Computed values

Compound & Symmetry & expt. & Method & Volume [Å³/atom] \\
\hline
CAsON$_2$S$_2$F$_5$ & P2$_1$/c & volume 14.87 Å³/atom (diffraction) & r2SCAN+rVV10 & 13.8 \\
LiBa$_2$Fe$_2$N$_3$ & C2/c & - & r2SCAN & 17.1 \\
CaZr(BO$_3$)$_2$ & R$\bar{3}$ & - & r2SCAN & 11.3 \\
Pd$_3$S$_8$ & R$\bar{3}$ & - & r2SCAN & 18.3 \\
HfFeSb & Pnma & - & r2SCAN & 18.1 \\
NaBi & P4/mmm & - & r2SCAN & 28.2 \\
LiScO2 & I41/amd & - & r2SCAN & 10.1 \\
Ti$_4$Ni$_2$C & Fd$\bar{3}$m & - & r2SCAN & 13.1 \\
Y$_3$Cu$_2$ & Cmmm & - & r2SCAN & 24.2 \\
Hf$_2$TcCo & Fm$\bar{3}$m & - & r2SCAN & 16.4 \\
MnSnF$_4$ & P$\bar{1}$ & - & r2SCAN+U & 14.6 \\
Mg$_4$Rh$_7$P$_6$ & Im$\bar{3}$m & volume 14.18 Å³/atom (diffraction) & r2SCAN & 14.2 \\